formula; space group; case; method; remark; result; lab value
AlB2N3; Imm2; -1% biaxial strain in the (010) plane; r2SCAN; -; theoretical band-gap energy 3.6 eV; -
LaCo2B2; I4/mmm; at 12 GPa; r2SCAN; -; "basal-plane resistivity due to electron-phonon scattering at 300 K 22.11 μΩ-cm; 300 K lattice-scattering resistivity along c 12.99 μΩ-cm; λ_ep 0.316; electron MFP at 300 K 8.301 nm"; LaCo2B2 (I4/mmm) at ambient pressure: resistivity = 70 μΩ cm (polycrystal, 300 K, DC four-probe)
B20 PtAl; -; -; PBEsol; -; min. optical phonon freq. at Γ (imag. as negative) 98.58 cm-1; -
BaLaMg₂; No. 123; -; PBEsol; without LO-TO splitting; top zone-centre optical mode 187 cm-1; -
Y3InO6; R3; -; HSEsol; doubtful; harmonic average of the effective mass of holes over crystal directions 3.270 m0; -
Rb₂BiSbO₄; No. 5; -; PBEsol; -; theoretical band-gap energy 2.0 eV; -
BaPb₃O₄; No. 107; -; PBEsol; doubtful: it relaxed to a cell whose proportions differ from the given one's by over 8%; elastic stiffness constant C44 15.48 GPa; -
Ta2NbAsP2; Amm2; -; TM; -; electronic DOS in a window of about ±0.2 eV centered on the Fermi energy 0.163 states/eV per atom; -
CdSnSeO6; P312; -; r2SCAN; -; E_f -1.2 eV/atom; -
In₂Al₂PSb₃; No. 160; on the lattice of In2Ga2PSb3; GAM; -; theoretical band-gap energy 0.0 eV; -
Rb₄ClBr₃; No. 221; +2.4% uniaxial strain along [110], other dimensions held; BEEF-vdW; -; min. optical phonon freq. at Γ (imag. as negative) 29.49 cm-1; -
Ti3WZn2; P4/mmm; -; r2SCAN; -; atomic volume 16 Å³ per atom; -
Be3MgSeTe3; R3m; -; TM; -; E_f -0.5 eV/atom; -
In3GaSe2S2; R3m; +2% biaxial strain in the (0001) plane, other dimensions held; r2SCAN+D3(BJ); -; "avg. NN distance r_NN 2.559 Å; d_min(S–first shell) 2.543 Å; d_max from S to its first coordination shell 2.546 Å"; -
hcp Ba; -; started as hcp; PET-OMAD-S (machine-learned potential); -; "Hill-averaged shear modulus G_H 4.36 GPa; modulus of elasticity (Hill average) 10.72 GPa; ΔE vs. BCC -0.65 meV/atom; isotropic Poisson ratio (VRH) 0.230; polycrystalline longitudinal sound velocity 1.783 km/s; aggregate shear-wave velocity V_S 1.056 km/s"; "Ba (A2, Im-3m): shear modulus = 4.86 GPa (298 K); Ba (BCC, Im-3m): Young's modulus = 12.4 GPa (298 K); Ba (W type (bcc), Im-3m): transverse speed of sound = 1160 m/s; Ba (bcc, Im-3m): Poisson's ratio = 0.28 (polycrystal, derived from measured elastic moduli), longitudinal speed of sound = 2080 m/s, or 2.08 km/s (293 K)"
AgCaCoH₆; No. 216; -; PBEsol; -; "elastic stiffness constant C44 39.76 GPa; isotropic Poisson ratio (VRH) 0.268; polycrystalline longitudinal sound velocity 5.044 km/s; aggregate shear-wave velocity V_S 2.841 km/s; θ_D^el 464.9 K"; -